According to DFT (PBE), Cr4CuGaS8 (space group F-43m) (-2% axial strain in the [111] direction) has a maximum spin magnetic moment on a single atom of 2.657 Bohr magnetons and an elastic strain energy of 2.822 meV atom⁻¹. When unstrained Cr4CuGaS8 (F-43m) is measured, the ordered moment is 2.47 μB (for Cr, 2 K, powder neutron diffraction).
According to DFT (PBE), B3Ir7Mn5 (space group P2/m) has a maximum spin magnetic moment on a single atom of 3.600 Bohr magnetons.
At the MS2 level, rutile FeF2 (space group P42/mnm) shows a maximum spin magnetic moment on a single atom of 3.558 Bohr magnetons. In experiments on it, the ordered moment is 3.93 μB (rutile, single crystal, for Fe, high-energy nonresonant magnetic x-ray diffraction).
According to HSE06 hybrid DFT, AlFeLa2O6 (space group R-3) (under biaxial strain of +1.5% in the (0001) plane) (remark: not the ground state) has a maximum spin magnetic moment on a single atom of 4.065 Bohr magnetons.
According to r²SCAN+rVV10, AsEuFe2P (space group I4mm) has a maximum spin magnetic moment on a single atom of 6.436 Bohr magnetons.
According to mBJ, AlMnO3 (space group P-1) has a maximum spin magnetic moment on a single atom of 3.630 Bohr magnetons.
At the PBE+U level, BCGdW (space group Pnma) shows a maximum spin magnetic moment on a single atom of 6.890 Bohr magnetons.
At the PBE+U level, BCo3GdRu (space group P6/mmm) shows a maximum spin magnetic moment on a single atom of 6.940 Bohr magnetons.
At the HSEsol level, a free-standing 2D crystal of Te2V shows a maximum spin magnetic moment on a single atom of 1.362 Bohr magnetons.
At the PBE+U level, AlCoO6Sr3 (space group R-3c) shows a maximum spin magnetic moment on a single atom of 0.000 Bohr magnetons.
According to PBE+U, Cu3F8Li2Mn (space group R-3m) has a maximum spin magnetic moment on a single atom of 4.670 Bohr magnetons.
According to PBE+U, FeO3Rh (space group Pnma) has a maximum spin magnetic moment on a single atom of 4.190 Bohr magnetons.